HfTiS4 [P-6m2], 1 + 1 superlattice | rev-vdW-DF2 | volume: 20.5 Å³ per atom
LaPtCu2 [R3m] | DFT-PBEsol | volume: 18.9 Å³ per atom
cubic MgZrCo₄ [F4̄3m] | DFT-r2SCAN (remark: doubtful) | volume: 13.5 Å³ per atom
MgLa2CN [Cmme], 2 + 2 superlattice | DFT-PBEsol | volume: 19.7 Å³ per atom
YScAu2Cd2 [P4/mmm], 3 + 3 superlattice | DFT-r2SCAN | volume: 21.0 Å³ per atom
tetragonal Pd₂AgZn [P4/mmm] | DFT-HSE06 | volume: 15.2 Å³ per atom
4H-GeC [P6₃mc] | GFN1-xTB (tight binding) | volume: 12.4 Å³ per atom
tetragonal LiBSe₂ [I4̄2d] | DFT-r2SCAN | volume: 17.7 Å³ per atom
tetragonal Pb₅SnSe₆ [P4/mmm] | DFT-HSE06 | volume: 29.0 Å³ per atom
tetragonal TlAgSe [P4/nmm] | PET-OMat-S (machine-learned potential) | volume: 26.6 Å³ per atom; vs measured: TlAgSe (Pnma): volume = 25.11 Å³/atom (diffraction)
LiCu2Pd2In [P-4m2], 2 + 2 superlattice | PET-MAD-S 1.6 (machine-learned potential) | volume: 15.5 Å³ per atom
tetragonal ordered Cd₀.₅Hg₀.₅Te [P4/nmm], 2 + 2 superlattice | PET-OMat-S (machine-learned potential) | volume: 29.1 Å³ per atom